DFT results

- Rh2GaGe (Fm-3m), in the unit cell of Co2GaGe: r2SCAN D(E) averaged from about 0.2 eV below to about 0.2 eV above EF 0.781 states/eV per atom, average Fermi velocity 2.994 10⁵ m/s
- TiTaC (P21/m): SevenNet-0 (machine-learned potential) lowest optical-branch frequency at the BZ center (negative for an imaginary mode) 120.2 cm^-1
- ScInN2 (R3m), +0.75% uniaxial strain along [0001]: PBEsol strain energy 0.420 meV per atom, tension-positive uniaxial stress 1.370 GPa
- YZrNi4Ga2 (P-6m2): MACE-MPA-0 (machine-learned potential) lowest optical-branch frequency at the BZ center (negative for an imaginary mode) 88.69 cm^-1
- AgHg2InSe2S2 (Cm): MS0 V/N 27 Å^3/atom
- Zr4InB2S (P-6m2): PBEsol (remark: without LO-TO splitting) ω_max(Γ) 552 cm^-1
- ordered TaGe0.75Sn0.25 (Pm): optB88-vdW ΔHf 0.2 eV/atom
- MgAg2SiSSe3 (Cm): MS2 calculated minimum direct band gap 1.336 eV
- CaAl2O4 (Cmcm): DSH calculated minimum direct band gap 7.922 eV
- LaAuO2 (R-3m), P = 4 GPa: r2SCAN calculated minimum direct band gap 2.884 eV
- TaPt2 (Cmcm): r2SCAN D(E) averaged from about 0.2 eV below to about 0.2 eV above EF 0.356 states/eV per atom, Drude ħω_p (rms average over x, y and z) 4.360 eV, direction-averaged ρλ 15.80 10⁻¹⁶ Ω m²
- TiNbSi4C6 (Pmm2): MACE-MPA-0 (machine-learned potential) lowest optical-branch frequency at the BZ center (negative for an imaginary mode) 86.68 cm^-1
- LaIrCo2 (R-3m), in the unit cell of LaFeCo2: HSE06 D(E) averaged from about 0.2 eV below to about 0.2 eV above EF 0.345 states/eV per atom, spin polarisation in the vicinity of the Fermi level 4.33 %, maximum spin magnetic moment on a single atom 2.076 μB
- gamma′-TiCo3: r2SCAN (remark: doubtful) cell parameter a 3.586 angstrom, crystallographic density Dx 8.090 g/cm³, ⟨dNN⟩ 2.536 angstrom, minimum first-shell distance around Ti 2.536 angstrom, longest Ti–neighbour distance in the first coordination sphere 2.536 angstrom [observed: a = 3.612 Å (295 K)]
- Ti2VAg (P42/mmc): optB88-vdW ΔHf 0.1 eV/atom
- Sc3CoAl3Ge2 (P-62m): r2SCAN ΔHf -0.8 eV/atom